Task: estimate the DFT-PBEsol result for Si<sub>2</sub>CGe (space group Cm, no. 8) ((010) in-plane biaxial strain of -1%).
Answer: cell volume per atom 14.9 Å^3/atom

Q: What does PBE+U give for Sr<sub>4</sub>Cr<sub>6</sub>SO<sub>16</sub> (space group C2, no. 5)?
A: The cell volume per atom is 17.5 Å^3/atom.

Experiment gives W (Im-3m) a volume of 15.85 Å³/atom (298 K, diffraction).
Task: estimate the DFT-PBEsol result for W (space group Im-3m).
Answer: cell volume per atom 15.7 Å^3/atom

Task: estimate the PET-OMAD-S (machine-learned potential) result for SbZn<sub>3</sub> (space group Pm-3m, no. 221).
Answer: cell volume per atom 18.0 Å^3/atom